DFT results

K2 S4 Zn3 in P-4m2, No. 115
functional: HSE
calculated minimum direct band gap: 2.89 eV
experiment: K2 S4 Zn3 (P2/c): band gap 3.7 eV (powder, diffuse reflectance)

+1.5%-strained surface of NC–Si–Si–H dimers
functional: GGA-PBE
strain and crowding energy E_strain+crowding: 0.10 eV per dimer
ionization potential: 6.86 eV

Bi1 Ca2 Na3 O6 in Fddd, No. 70, (102) slab
functional: r2SCAN+rVV10
remark: may be polar
surface formation energy: 1.14 J/m²

Ba1 Ca1 Pb1 in Pnma, No. 62
functional: HSE
calculated minimum direct band gap: 0.66 eV